Simulation summary

r2SCAN+SOC run on A15 Mo₃Ga finished: cell volume per atom = 15.1 Å^3/atom [experimental value: volume 15.06 Å³/atom (65 K, diffraction)]